- lanthanum chromium sulfide (LaCrS₃) [Pnma], (001) face, film 13.0 angstroms in thickness: optB88-vdW largest spin moment on one atom 3.055 μB
- Cd₄Hg₂S₅Te [C222], V_S× (site 1 of 3), 24-site supercell, all Δμ = 0 relative to the elemental phases: r²SCAN formation energy 1.81 eV
- Cu-Ag-Al compound Cu₅AgAl₉ [C2]: r²SCAN volume 14.2 Å³ per atom
- Hf-Mo-Pd compound Hf₄MoPd₃ [P4/mmm], (110) face, film 6.9 angstroms in thickness: r²SCAN (remark: doubtful) density of states within about 0.2 eV of the Fermi level 1.004 states/eV per atom
- Ni-Cu-Al compound NiCu₂Al₃ [P4/mmm], (110) face, film 10.4 angstroms in thickness: r²SCAN (remark: doubtful) density of states within about 0.2 eV of the Fermi level 0.270 states/eV per atom
- zirconium titanium chromium nitride (Zr₂Ti₂CrN₅) [R3m], V_Ti× (site 1 of 2), 40-atom host supercell: r²SCAN density of states within about 0.4 eV of the Fermi level 0.294 states/eV per atom, spin polarisation near the Fermi level -5.45 %, net spin moment of the cell 10.44 μB, largest spin moment on one atom 2.496 μB
- Pd9Ni2Te [P4/mmm], Mn substituting for Pd (site 2 of 4), 1 in 18: HSE06 net spin moment of the cell 13.8 μB, largest spin moment on one atom 4.377 μB
- Sn4Hg2S3Te3 [Pm]: HSE06 formation energy -0.26 eV per atom
- La₂STe₂ [Cmc2₁], Se_Te (10-fold site), on 1 of 12 sublattice sites: HSE06 substitution energy -0.58 eV
- scandium palladium silicide (Sc₂PdSi₂) [P4/mbm]: PET-OMAD-S (machine-learned potential) volume 16.5 Å³ per atom
- Mo-Ru-Ni compound Mo₂Ru₃Ni [P6̄m2], W_Mo, W doping level: 12.5%: r²SCAN density of states within about 0.4 eV of the Fermi level 1.023 states/eV per atom, spin polarisation near the Fermi level -12.91 %, largest spin moment on one atom 0.620 μB
- TiNbCSn [P6̄m2], V_Sn× (next to 6 Nb and 6 Sn), 32-atom host supercell: r²SCAN mean outward shift of the defect site's first shell of neighbours -0.011 Å, largest shift of a host atom 0.067 Å
- WMoPd4 [P4/mmm], (101) surface, 10.6 Å film: PBEsol work function 4.65 eV
- VZn8 [I4/mmm]: r2SCAN+rVV10 volume 13.9 Å³ per atom
- Zr₄Ta₂Si₄C [C2/m]: r²SCAN bulk modulus 102 GPa
- cadmium zinc telluride (Cd₃ZnTe₄) [Pmc2₁], Cuᵢ×, 32-site supercell, all Δμ = 0 relative to the elemental phases: vdW-DF3-opt1 (remark: doubtful: it includes the strain energy of another functional's geometry) formation energy 1.64 eV
- AgInP₂Se₆ [P3̄1c]: r2SCAN+D3(BJ) volume 24.4 Å³ per atom; vs observed: volume = 24.26 Å³/atom (diffraction)
- indium gallium nitride (In₃Ga₂N₅) [Cm], S_N (site 2 of 5), on 1 of 15 sublattice sites: LDA (remark: doubtful: it includes the strain energy of another functional's geometry) substitution energy 0.87 eV
- rock-salt TaC [Fm-3m], Ga substituting for Ta, 1 in 27: r2SCAN+SOC substitution energy 3.58 eV
- Y2H2ClI3 [P3m1], neutral I-on-Cl antisite, 32-atom cell, from the pure elements: rVV10 formation energy 0.99 eV
- PtSi [I4/mcm], (100) surface, 8.2 Å film: r2SCAN+SOC (remark: doubtful: it includes the strain energy of another functional's geometry) surface energy 1.29 J/m²
- Hf-Zr-Mo-Rh compound HfZrMoRh [P4mm], Mo_Rh×, 32-site supercell, all Δμ = 0 relative to the elemental phases: HSE06 (remark: doubtful: it includes the strain energy of another functional's geometry) formation energy 2.64 eV
- U-Rh-In compound U₂Rh₂In [P4/mbm], V_In×, 30-site supercell, all Δμ = 0 relative to the elemental phases: SevenNet-0 (machine-learned potential) formation energy 1.57 eV
- vanadium gallium oxide (VGaO₂) [R3̄m], (112̄0) face, film 5.5 angstroms in thickness: r²SCAN surface energy 1.06 J/m²